Simulation summary

compound	symmetry	system	theory	result	experiment
MnF3	C2/c	start: HSE06	spin-polarised G0W0 from HSE06	energy of the lowest unoccupied d state relative to the CBM (G0W0 on HSE06) 0.00 eV	-
LuCsO<sub>2</sub>	I-42d, tetragonal	-	r2SCAN+rVV10	calculated band gap 3.55 eV	-
LiInMo2O8	C2/c	-	r2SCANh	calculated band gap 4.16 eV	-
Be<sub>2</sub>ZnO<sub>3</sub>	Cmc2<sub>1</sub>, orthorhombic	-	the Bethe-Salpeter equation (on r2SCAN's bands)	BSE binding energy of the lowest singlet exciton 0.466 eV; energy of the first bright exciton relative to the lowest singlet exciton 0.000 meV; total oscillator strength per unit volume of the lowest-energy bright exciton 0.98 per nm³; f<sub>osc</sub> (first bright exciton, optimal polarization) 2.9 per nm³; singlet–triplet energy gap ΔE<sub>ST</sub> 127.0 meV	-
CuY<sub>9</sub>	P4/mmm, tetragonal	-	r2SCAN	maximum on-site magnetic moment 0.61 Bohr magnetons; μ<sub>0M</sub> 0.05 T; magnitude of the spin polarisation P at the Fermi energy 19 %	-
K2PdBr4	P4/mmm	-	r2SCAN	total magnetic moment per atom 0.00 μ_B/atom	-
MnTe<sub>2</sub> (manganese ditelluride)	Pnnm, orthorhombic	-	r2SCAN+rVV10	formation energy per atom -0.38 eV atom⁻¹	MnTe2 (Pa-3): formation enthalpy -30 kcal/mol (298 K)
Be<sub>8</sub>NiB	R3m, rhombohedral	-	r2SCAN	total magnetic moment per atom 0.00 μ_B/atom	-
AgAsO<sub>3</sub>	R-3, rhombohedral	-	AFQMC on cohesion (with the RPA's size correction)	AFQMC cohesive energy 3.88 eV atom⁻¹; correlation share of E<sub>coh</sub> 59 %	-
Hf<sub>3</sub>Sc<sub>2</sub>Bi<sub>2</sub>S<sub>12</sub>	P1, triclinic	-	r2SCAN+rVV10	formation energy per atom -1.51 eV atom⁻¹	-
SnIrHfNa	F-43m, cubic	-	r2SCAN	ρ 11.96 g/cm^3; energy relative to the most stable decomposition products 180 meV atom⁻¹; cohesive energy E<sub>c</sub> 4.93 eV atom⁻¹	-
RuLaBa<sub>2</sub>O<sub>6</sub>	R-3, rhombohedral	-	HSE06	maximum on-site magnetic moment 1.68 Bohr magnetons; μ<sub>0M</sub> 0.00 T; magnetic energy difference ΔE = E<sub>other</sub> − E<sub>FM</sub> (lowest-energy other order) -22 meV per magnetic atom	RuLaBa2O6 (P-1): ordered moment 1.96 μB (powder, for Ru, neutron diffraction)